[HSE06] SrPdS (I41md): theoretical Eg (direct) = 0.929 eV
[r2SCAN] Fe6BSi2 (P-62m), +1.5% biaxial strain in the (0001) plane: strain along the (0001) plane normal = -1.716 %
[PET-OMat-S (machine-learned potential)] Cu₂Ni₈Mn (C2/m, no. 12) (remark: without LO-TO splitting): highest phonon wavenumber at q = 0 (without LO–TO splitting) = 269 cm-1
[r2SCAN] NiBa₄AsO₈ (Cmmm, no. 65): total magnetic moment per atom = 0.1 Bohr magnetons per atom
[LDA] hexagonal ZnTe (P6₃mc, no. 186), +2% [11-20] uniaxial strain, lateral dimensions fixed: me* = 0.08 m_e [lab value: unstrained ZnTe (cubic, F-43m): electron mass 0.122 m_e]
[HSE06] Mg₄Rb₂Cs₂Sb₃As (I4mm, no. 107): theoretical Eg (direct) = 1.712 eV, hole effective mass (harmonic mean over directions) = 0.518 m_e, arithmetic mean of the Voigt and Reuss shear moduli = 12.88 GPa, Hill-averaged Young's modulus = 31.48 GPa, C11 = 51.21 GPa, C12 = 6.97 GPa
[HSE06] TaW2 (Fd-3m): isotropic Poisson ratio (VRH) = 0.332, aggregate compressional wave velocity VP = 4.880 km/s, vt (polycrystal) = 2.450 km/s, θD from the mean sound velocity = 316.7 K
[PET-OMat-S (machine-learned potential)] ZnCoPtTa (F-43m, no. 216) (remark: not the ground state): volume = 15 A^3/atom
[HSE06] half-Heusler RhUSb: volume = 23 A^3/atom
[OFR2] GaAlMg₅Ca (C2/c, no. 15): ΔEf = -0.1 eV atom⁻¹
[MACE-MPA-0 (machine-learned potential)] Ti₂Hf₂Ge₃ (C2/m, no. 12): volume = 18 A^3/atom
[PBEsol] Ti4CrC2N3 (R3m): ΔEf = -1.3 eV atom⁻¹
[PET-MAD-S 1.6 (machine-learned potential)] GaInZn₈Ti₁₀ (I4/mmm, no. 139): volume = 16 A^3/atom
[LDA] fcc Cu, uniaxially strained by -1.5% along [001]: density of states within about 0.2 eV of the Fermi energy = 0.286 states/eV per atom, avg. Fermi velocity vF = 11.19 10⁵ m/s, energy difference ΔE with respect to the unstrained lattice = 0.804 meV/atom, uniaxial stress (tension positive) = -1.401 GPa
[PBEsol] NiCr₂SrF₈ (Cmmm, no. 65): ΔEf = -2.4 eV atom⁻¹
[rev-vdW-DF2] PdHF₆ (C2/m, no. 12), +1.5% equibiaxial strain in (001) (remark: doubtful: the average over energy may be far from the value at the Fermi level itself, and can even change the other way): density of states within about 0.2 eV of the Fermi energy = 0.809 states/eV per atom
[PBEsol] Pd6NiBi (P4/mmm), +1% uniaxial strain along [001]: total magnetic moment per atom = 0.2 Bohr magnetons per atom
[PBEsol] δ-SnAu (P6₃/mmc, no. 194), +2% biaxial strain in (0001), no Poisson relaxation: density of states within about 0.2 eV of the Fermi energy = 0.337 states/eV per atom, avg. Fermi velocity vF = 11.37 10⁵ m/s, energy difference ΔE with respect to the unstrained lattice = 9.915 meV/atom, average in-plane stress (tensile positive) = 3.569 GPa
[TM] AlCu₃Pt (Imm2, no. 44), [001]–[100] shear strain: +3.38%: theoretical band-gap energy = 0.0 eV
[WC] ScGe3S6H3 (R3m): theoretical band-gap energy = 1.1 eV
[HSE06] Sn₃Si₃P₈ (Pm, no. 6) (remark: doubtful: it includes the strain energy of another functional's geometry): ΔEf = 0.1 eV atom⁻¹
[LDA] Hg₂Zn₂SSe₃ (P3m1, no. 156), +0.8% equibiaxial strain in (0001): energy difference ΔE with respect to the unstrained lattice = 0.908 meV/atom, average in-plane stress (tensile positive) = 0.783 GPa
[TM] CdAuBaGe₂ (I-4m2, no. 119): theoretical band-gap energy = 0.0 eV
[HISS] UAs₂ (P4/nmm, no. 129) (remark: doubtful): volume = 22 A^3/atom [lab value: volume 21.15 Å³/atom (diffraction)]
[PBEsol+DMFT] NiGe (P213): highest long-lived on-site d-electron moment in the paramagnetic (PM) phase = 0.035 Bohr magnetons, largest instantaneous d-electron local moment = 0.974 Bohr magnetons, mass enhancement factor = 1.188
[PET-OMAD-S (machine-learned potential)] Cd₂PbS₃ (C2/c, no. 15): incompressibility = 64 GPa
[r2SCAN+D3(BJ)] C₈H₂Cl₄O₄ (C2/m, no. 12) (remark: doubtful): me* = 2.25 m_e
[PET-MAD-S 1.6 (machine-learned potential)] Pt5Ge (C2/m): lowest zone-centre optic mode frequency (negative when imaginary) = -38.86 cm-1
[PBEsol] alpha-NbO2 (I41/a): C33 = 394.9 GPa, C44 = 84.79 GPa, isotropic Poisson ratio (VRH) = 0.337, aggregate compressional wave velocity VP = 7.591 km/s, vt (polycrystal) = 3.768 km/s, θD from the mean sound velocity = 556.2 K [lab value: C33 388 GPa (single crystal, 293 K), C44 94 GPa (low-temperature phase (distorted rutile), at low temperature), Poisson's ratio 0.319 (tetragonal, 296 K, Hill average from single-crystal constants, ultrasonic pulse), longitudinal speed of sound 7.877 km/s (tetragonal, 298 K, Hill average from single-crystal constants, ultrasonic pulse), transverse speed of sound 4.069 km/s (tetragonal, 298 K, Hill average from single-crystal constants, ultrasonic pulse), Debye temperature 597 K (from elastic constants, from low-temperature ultrasonic elastic constants)]
[r2SCAN] YGaO3 (Pm-3m), on the lattice of LaGaO3: hole effective mass (harmonic mean over directions) = 0.821 m_e
[HSE06+D3(BJ)] UO2H2 (R-3m): me* = 2.19 m_e
[MACE-MPA-0 (machine-learned potential)] Cu₅In (P-3m1, no. 164): ΔEf = 0.2 eV atom⁻¹